Formula; Symmetry; System; experiment; Method; Remark; Result
Ge₂SSe; -; nanosheet, +2% uniaxial strain along the shortest lattice vector; -; HSE06 hybrid DFT; -; computed direct band gap 1.485 eV
monoclinic Cd₃Pd₃Sb₂; No. 6; +3% equibiaxial strain in (010); -; GGA-PBEsol; -; volume 19.6 Å³ per atom
cubic Th; No. 225; starting from the I4/mmm structure; density 11.7 g/cm³ (cubic, 298 K), a = 5.084 Å (α, cF4); r2SCAN meta-GGA; -; "crystallographic density D_x 12.04 g/cm³; mean nearest-neighbour distance 3.564 Å; lattice parameter a 5.040 Å; minimum nearest-neighbour distance for Th 3.564 Å"
rhombohedral Ni₂MnFe₄; No. 166; -; -; AM05; -; "N(E) within ~0.2 eV of E_F 1.557 states/eV per atom; DOS spin polarization near E_F -29.36 %; max. atomic spin moment m_s 2.557 μB"
MgI2; R-3m; -; -; PBE+D4; without LO-TO splitting; highest-frequency Γ mode without LO–TO splitting 266 cm-1
Cu6SnSi; Pmm2; -1.2% uniaxial strain along [010]; -; GGA-PBEsol; -; "N(E) within ~0.2 eV of E_F 0.249 states/eV per atom; energy relative to the unstrained structure 0.634 meV per atom; uniaxial stress (tension positive) -1.036 GPa"
Ta3SbO10; Pm; -; -; GGA-PBEsol; -; computed direct band gap 1.507 eV
orthorhombic SnMgO₂; No. 74; -; -; DFT-LDA; -; computed bandgap energy 1.54 eV
hexagonal BAs; No. 194; -; BAs (F-43m): volume 13.63 Å³/atom (diffraction); GFN1-xTB (tight binding); -; volume 17.1 Å³ per atom
orthorhombic ZnMgCd₂S₂Se₂; No. 42; uniaxial strain ∥ [010]: -0.8%; -; GGA-PBE; -; volume 25.5 Å³ per atom
tetragonal ScYN₂; No. 123; -; -; PET-MAD-S 1.6 (machine-learned potential); -; volume 13.1 Å³ per atom
WAsBr; -; nanosheet, +1% in-plane biaxial strain; -; DFT-LDA; doubtful; N(E) within ~0.2 eV of E_F 0.279 states/eV per atom
orthorhombic tridymite (SiO₂); No. 20; uniaxial strain ∥ [010]: +3%; unstrained SiO2 (α-quartz, P3121): band gap 8.9 eV; HSE06+D3(BJ)-ATM; -; computed bandgap energy 7.32 eV
orthorhombic NiCo₈Fe₂Mn; No. 35; -1.2% equibiaxial strain in (001); -; GGA-PBE; -; "lattice parameter a 3.501 Å; lattice parameter b 10.50 Å; unit-cell edge length c 7.236 Å; crystallographic density D_x 8.701 g/cm³; mean nearest-neighbour distance 2.458 Å; shortest Mn nearest-neighbour distance 2.504 Å"
monoclinic TaNb₂TiC₄; No. 10; -; -; PET-MAD-S 1.6 (machine-learned potential); -; "shear modulus (VRH average) 165.3 GPa; Hill Young's modulus E_H 402.0 GPa; polycrystalline Poisson's ratio ν (Hill average) 0.216; v_L (polycrystal) 7.213 km s⁻¹; isotropic aggregate V_S 4.342 km s⁻¹; elastic Debye temperature θ_D 643.7 K"
anatase TiO₂; No. 141; -; -; GGA-PBE; -; lowest optical phonon frequency at Γ (imaginary shown as negative) 115.1 cm-1